Task: estimate the DSH result for Pb2MgZnSe4 (Pm).
Answer: theoretical smallest direct gap 2.991 eV

Task: estimate the PBE0 result for HfOI2 (R3m, No. 160) (pressurized to 1.5 GPa).
Answer: theoretical smallest direct gap 2.477 eV and median energy of the optical transitions 6.755 eV

Q: What does M06-SX give for C28H14Br2N4 (P-1, No. 2)?
A: The theoretical smallest direct gap is 0.481 eV.

Task: estimate the hybrid DFT (HSE06) result for MgSiO3 (Pbca, No. 61).
Answer: theoretical smallest direct gap 6.679 eV
In experiments on MgSiO3 (Pbca), the band gap is 8.8 eV (enstatite, 300 K, normal-incidence specular reflectance).

Task: estimate the DSH result for ZrSe2O6 (P-3m1) (-1.5% biaxial strain in the (0001) plane).
Answer: theoretical smallest direct gap 6.784 eV

Q: What does MS2 give for Sr2Ta2O7 (C2/m, No. 12)?
A: The theoretical smallest direct gap is 4.863 eV.
When Sr2Ta2O7 (Cmcm) is measured, the band gap is 4.6 eV (powder).

Q: What does HSE06+D3 give for HgInTeI (P3m1)?
A: The theoretical smallest direct gap is 1.413 eV and the hole mass (harmonic mean over directions) is 0.349 m_e.

Task: estimate the B3PW91 result for N (P-1, No. 2) (pressurized to 3 GPa).
Answer: theoretical smallest direct gap 8.969 eV
In the lab, N2 (Pa-3) shows an optical gap of 8.5 eV (film, 6 K, VUV absorption).

Task: estimate the GLLB-SC result for Pb2TiO4 (I4/mmm, No. 139).
Answer: theoretical smallest direct gap 2.993 eV

Task: estimate the LAK result for LaLuO3 (Pnma, No. 62) (under biaxial strain of -3.6% in the (100) plane).
Answer: theoretical smallest direct gap 4.880 eV
Experimentally, LaLuO3 (Pnma) has an optical gap of 5.6 eV (at an unstated temperature, on a single crystal).

Task: estimate the DFT-PBEsol result for wurtzite ZnTe (P63mc) (+3% biaxial strain in the (11-20) plane, other dimensions held).
Answer: theoretical smallest direct gap 0.911 eV
In the lab, ZnTe (P63mc) shows a band gap of 2.3 eV (nanostructure, micro-photoluminescence of single nanowires at room temperature).

Task: estimate the hybrid DFT (HSE06) result for Ca3SiO5 (I4/mcm, No. 140).
Answer: theoretical smallest direct gap 5.871 eV